DFT results

With DFT-HSE06, we obtain for the (101̄0) facet of hexagonal Sc₃Pt₂Ga₃ (P6̄2m) (18.3 Å film) a density of states within about 0.2 eV of the Fermi level of 0.463 states/eV per atom.
Calculations on hexagonal Mo₅Ge₃C (P6₃/mcm) with DFT (LDA) yield a density of states within about 0.4 eV of the Fermi level of 0.728 states/eV per atom.
With r²SCAN+D3(BJ), we obtain for monoclinic SnGeSSe₃ (P2₁/m) a formation energy of -0.3 eV per atom.
Calculations on L12 Ni₃Ge with HSE03 (remark: doubtful: the average over energy may be far from the value at the Fermi level itself, and can even change the other way) yield a density of states within about 0.4 eV of the Fermi level of 0.483 states/eV per atom.
Calculations on the (112̄0) facet of rhombohedral CsClF₆ (R3̄) (11.8 Å film) with SevenNet-l3i5 (machine-learned potential) yield a surface energy of 0.0 J/m².
Calculations on the (101̄0) facet of trigonal Cr₂Mn (P3̄m1) (10.2 Å film) with HISS yield a density of states within about 0.2 eV of the Fermi level of 0.545 states/eV per atom.
With DFT-r2SCAN, we obtain for triclinic Ba₂Sr₄Te₅S (P1̄) a transverse speed of sound in a polycrystal of 2.147 km/s and an elastic Debye temperature of 210.8 K.
Calculations on the (010) facet of monoclinic ScOF (P2₁/c) (5.1 Å film) with DFT-HSE06 yield an ionization energy of 4.7 eV.
Calculations on a neutral Mn vacancy defect (VMn) (site 1 of 2) in orthorhombic Mn₃Si (Pmmn) (32-atom cell, Mn-rich) with DFT-r2SCAN (remark: doubtful: the cell may not be fully relaxed) yield a formation energy of 0.2 eV.
With DFT-PBEsol, we obtain for As substituting for S (site 5 of 6) in Cd2Hg3ZnS6 (P3m1) (1 in 24) (remark: doubtful: the moment doesn't fit the electron count, so bands are partly filled on this k-mesh) a net spin moment of the cell of 0.556 μB and a largest spin moment on one atom of 0.150 μB.
Calculations on DyAgCu4 (F-43m) with SCAN+rVV10 yield a largest spin moment on one atom of 4.675 μB.
With DFT-HSE06, we obtain for the (112̄0) facet of trigonal PdPt₂NiGe₂ (P3m1) (8.0 Å film) a work function of 4.8 eV.
With DFT-r2SCAN, we obtain for In substituting for Ni in V3Ni (Pm-3n) (1 in 8) a density of states within about 0.4 eV of the Fermi level of 1.267 states/eV per atom.
Calculations on trigonal LaAlWO₆ (P312) with DFT-r2SCAN yield a formation energy of -3.1 eV per atom.
Calculations on the (11-20) surface of Hf2Ni4ZnGa (P-3m1) (10.1 Å film) with DFT-r2SCAN yield a work function of 4.5 eV.
In the lab, Mo0.5W0.5Se2 (monolayer, P63/mmc) shows an optical gap of 1.65 eV (monolayer, 12 K, photoluminescence). Calculations on P on the Se site (PSe) (site 4 of 4) in rhombohedral WMoSe₄ (R3m) (1 in 16) with DFT-HSE06 yield a calculated widest gap near the Fermi level of 0.818 eV and a calculated gap between filled and empty levels of 0.000 eV.
With DFT-HSE06, we obtain for the (100) facet of tetragonal MnFe₂Ni (I4/mmm) (3.5 Å film) a work function of 3.9 eV.
Calculations on neutral Ga on the As site (GaAs) (next to 1 Ga and 5 In) in triclinic In₄Ga₃As₂Sb₅ (P1) (28-atom cell, from the pure elements) with DFT-PBEsol yield a formation energy of 0.4 eV.
Calculations on HfTa5Mo4 (P4/mmm) with MS-PBEl yield a density of states within about 0.2 eV of the Fermi level of 0.903 states/eV per atom.
Calculations on monoclinic MgCd₂HgS₄ (Pm) with DFT-HSE06 yield a calculated widest gap near the Fermi level of 2.090 eV and a calculated gap between filled and empty levels of 2.090 eV.
Calculations on the (010) facet of orthorhombic ZrPdSn (Pnma) (9.0 Å film) with DFT-PBEsol yield a surface energy of 1.6 J/m².
With BLYP, we obtain for tetragonal Cu₃AsSe₄ (I4̄2m) a density of states within about 0.4 eV of the Fermi level of 0.395 states/eV per atom.
Calculations on the (001) facet of triclinic Y₆CoBr₁₀ (P1̄) (8.4 Å film) with DFT-PBEsol yield a surface energy of 0.1 J/m².
Calculations on the (010) facet of orthorhombic MgHg₂S₃ (Imm2) (6.1 Å film) with DFT-HSE06 yield a mean distance to the nearest neighbour of 2.453 Å, a distance between the film's outermost nuclei of 4.225 Å and a shortest distance between two atoms of 2.446 Å.